| compound | symmetry | system | theory | remark | result | measured |
|---|---|---|---|---|---|---|
| Pb₅GeO₈ | #2 | -1% biaxial strain in the (001) plane | vdW-DF-cx | doubtful | direction-averaged hole mass mh (harmonic mean) 1.374 m₀ | - |
| Pd₃Zn₈ | #12 | - | WC | - | average DOS within approximately ±0.4 eV of the Fermi level 0.255 states/eV per atom | - |
| Mg₃NbAu₄ | #123 | -1% biaxial strain in the (001) plane | DFT (r2SCAN) | - | calculated VBM–CBM gap 0.00 eV | - |
| Ti₂Al₃Ru₃ | #166 | - | AM05 | doubtful: it includes the strain energy of another functional's geometry | E_f -0.38 eV per atom | - |
| Hf₂ZrTiO₈ | #6 | +3% uniaxial strain along [001], other dimensions held | DFT (PBEsol) | - | mean nearest-neighbour (NN) spacing 1.948 angstrom; smallest first-neighbour distance of titanium 1.815 angstrom; d_max from Ti to its first coordination shell 2.022 angstrom | - |
| V₂Pt₃ | #71 | -3% biaxial strain in the (100) plane | DFT (r2SCAN) | - | average DOS within approximately ±0.2 eV of the Fermi level 0.814 states/eV per atom; E(ε) − E(0) 47.14 meV atom⁻¹; average in-plane stress (tensile positive) -17.72 GPa | - |
| Cu₂CdSiS₂Se₂ | #5 | +2.25% shear strain between [100] and [010] | hybrid DFT (HSE06) | - | calculated smallest direct gap 1.877 eV; direction-averaged hole mass mh (harmonic mean) 0.448 m₀; E(ε) − E(0) 1.285 meV atom⁻¹; shear stress τ 0.870 GPa | - |
| Mo₃S₂Se₄ | #8 | +0.75% biaxial strain in the (001) plane | rev-vdW-DF2 | - | calculated smallest direct gap 1.392 eV | - |
| C7H3ClN2O2 | P-1 | - | r²SCAN+D3(BJ)-ATM | doubtful | direction-averaged hole mass mh (harmonic mean) 3.464 m₀ | - |
| Ba₃SSe₂ | #164 | +2% biaxial strain in the (11-20) plane | hybrid DFT (HSE06) | - | unit-cell edge length a 4.687 angstrom; lattice parameter c 11.59 angstrom; density ρ 4.615 g/cc; mean nearest-neighbour (NN) spacing 3.275 angstrom; smallest first-neighbour distance of selenium 3.312 angstrom; d_max from Se to its first coordination shell 3.362 angstrom | - |
| ordered CoGe₀.₅Si₀.₅ | #51 | - | DFT (r2SCAN) | - | average DOS within approximately ±0.2 eV of the Fermi level 0.492 states/eV per atom; spin polarization ratio near the Fermi energy -71.45 %; largest local magnetic moment (spin contribution) 0.950 μ_B | - |
| Sr₃MgFe₂O₉ | #164 | - | DD-RSH-CAM | - | calculated smallest direct gap 1.248 eV; largest local magnetic moment (spin contribution) 3.649 μ_B | - |
| chalcopyrite ZnSnAs₂ | - | +0.8% uniaxial strain along [110] | hybrid DFT (HSE06) | - | atomic volume 25.6 Å³/atom | unstrained ZnSnAs2 (I-42d): volume 25.04 Å³/atom (diffraction) |
| PdNi3 | C2/m | spins ferromagnetic | PBEsol+SOC | - | calculated VBM–CBM gap 0.00 eV | - |
| ordered InP₀.₅As₀.₅ | #123 | - | GFN1-xTB (tight binding) | without LO-TO splitting | maximum zone-center phonon frequency (no LO-TO splitting) 271 cm-1 | - |
| AgCu₈ | #162 | - | DFT (LDA) | doubtful: it includes the strain energy of another functional's geometry | E_f 0.06 eV per atom | - |
| ZrNbSi₂Bi₂ | #99 | - | hybrid DFT (HSE06) | doubtful: it includes the strain energy of another functional's geometry | E_f -0.38 eV per atom | - |
| ScNbRuIn | P4mm | - | DFT (r2SCAN) | - | E_f -0.40 eV per atom | - |
| Hf₂Zr₂O | #123 | - | DFT (PBEsol) | - | E_f -1.17 eV per atom | - |
| Ti₇Te | #225 | - | DFT (r2SCAN) | - | unit-cell edge length a 8.236 angstrom; density ρ 5.501 g/cc; mean nearest-neighbour (NN) spacing 2.912 angstrom; smallest first-neighbour distance of tellurium 2.912 angstrom; d_max from Te to its first coordination shell 2.912 angstrom | - |
| Zr₃W₂ | #139 | -0.8% uniaxial strain along [001] | MACE-MPA-0 (machine-learned potential) | - | E(ε) − E(0) 0.406 meV atom⁻¹; uniaxial stress (tension positive) -0.773 GPa | - |
| Ba₂MnO₃ | #164 | at 16 GPa | hybrid DFT (HSE06) | doubtful: two programs disagree under PBEsol | unit-cell edge length a 3.471 angstrom; d_max from O to its first coordination shell 2.591 angstrom | - |
| Sc3C2 | R-3m | at 15 GPa | DFT (PBEsol) | - | average DOS within approximately ±0.2 eV of the Fermi level 0.567 states/eV per atom | - |
| Ba₂Ga₂O₅ | #74 | - | DFT (PBEsol) | - | E_f -2.36 eV per atom | - |